First-principles data

According to r2SCAN+rVV10, SeO2 (space group P212121) has a formation energy of -0.73 eV/atom. When SeO2 (P42/mbc) is measured, the formation enthalpy is -230 kJ/mol (298 K).
At the HSE level, monoclinic YNbO4 (space group P2/c) shows a formation energy of -3.30 eV/atom.
According to r2SCAN+rVV10, monoclinic Sb2O3 (space group C2/m) has a formation energy of -1.43 eV/atom. Experiment gives Sb2O3 (phase not stated) a formation enthalpy of -163 kcal/mol (calorimetry).
According to r²SCAN, tetragonal MoSiAs2 (space group I-42d) has a formation energy of 0.30 eV/atom.
At the r²SCAN level, tetragonal PdHg2 (space group P4/mmm) shows a formation energy of -0.18 eV/atom.
According to r2SCAN+rVV10, tetragonal Cs2HgI2F2 (space group I4/mmm) has a formation energy of -1.83 eV/atom.
At the r²SCAN level, tetragonal NaCu2Si2 (space group I4/mmm) shows a formation energy of -0.04 eV/atom.
At the r²SCAN level, orthorhombic TaIr (space group Pmma) shows a formation energy of -0.61 eV/atom.
According to r2SCAN+rVV10, tetragonal RbKSe (space group P4/nmm) has a formation energy of -1.26 eV/atom.
At the r²SCAN level, tetragonal MgNi2Be4 (space group I4/mmm) shows a formation energy of -0.13 eV/atom.
According to r2SCAN+rVV10, orthorhombic ThBN (space group Cmcm) has a formation energy of -1.40 eV/atom.
According to r²SCAN, cubic perovskite CsCaF3 has a formation energy of -3.74 eV/atom.
At the r2SCAN+rVV10 level, orthorhombic CsHBrCl (space group Pmmn) shows a formation energy of -1.34 eV/atom.
At the r²SCAN level, K2Ag2Cd (space group R-3m) shows a formation energy of -0.03 eV/atom.
At the r²SCAN level, orthorhombic Na2Ba2TeF4 (space group Cmmm) shows a formation energy of -3.14 eV/atom.
At the GGA-PBEsol level, tetragonal NaLi2BN2 (space group I4/mmm) shows a formation energy of -0.76 eV/atom.
At the r²SCAN level, monoclinic RbSbCl2F4 (space group C2/m) shows a formation energy of -2.27 eV/atom.
According to r2SCAN+rVV10, Cs3PdH4F (space group P4/mmm) has a formation energy of -0.92 eV/atom.
At the r²SCAN level, LiAlO2 (space group Pna21) shows a formation energy of -2.96 eV/atom. Experimentally, LiAlO2 (P41212) has a formation enthalpy of -1188 kJ/mol (298.15 K, isoperibol solution calorimetry).
According to r²SCAN, hexagonal Lu2IrSiTe (space group P63/mmc) has a formation energy of -1.30 eV/atom.
At the vdW-DF3-opt2 level, trigonal Zn2P2Se6 (space group P-31m) shows a formation energy of -0.27 eV/atom.
According to r²SCAN, rhombohedral Y2PaNH4 (space group R3m) has a formation energy of -0.96 eV/atom.
According to r²SCAN, tetragonal Y2Mg2Zn (space group I4/mmm) has a formation energy of -0.20 eV/atom.
At the GGA-PBEsol level, tetragonal MgPdCd (space group P4/nmm) shows a formation energy of -0.34 eV/atom.
At the vdW-DF-cx level, orthorhombic CsTh2Te6 (space group Immm) shows a formation energy of -1.10 eV/atom.
At the GGA-PBE level, hexagonal BaPt3B2 (space group P6/mmm) shows a formation energy of -0.37 eV/atom.
According to r2SCAN+rVV10, BaAg2SiSe4 (space group I-42m) has a formation energy of -0.92 eV/atom.
At the GGA-PBE level, cubic CuBe (space group Pm-3m) shows a formation energy of -0.10 eV/atom.
According to r²SCAN, AuCu3-type YPt3 has a formation energy of -1.06 eV/atom. Experiment gives it a formation enthalpy of -347.6 kJ/mol (direct synthesis calorimetry).
At the r2SCAN+rVV10 level, rhombohedral Ag3AsI6 (space group R3) shows a formation energy of -0.20 eV/atom.
At the r²SCAN level, hexagonal PtAl (space group P63/mmc) shows a formation energy of -0.96 eV/atom. In experiments on PtAl (P213), the formation enthalpy is -47.95 kcal/mol (298 K).
According to r²SCAN, Zr9Pt11 (space group I4/m) has a formation energy of -1.10 eV/atom.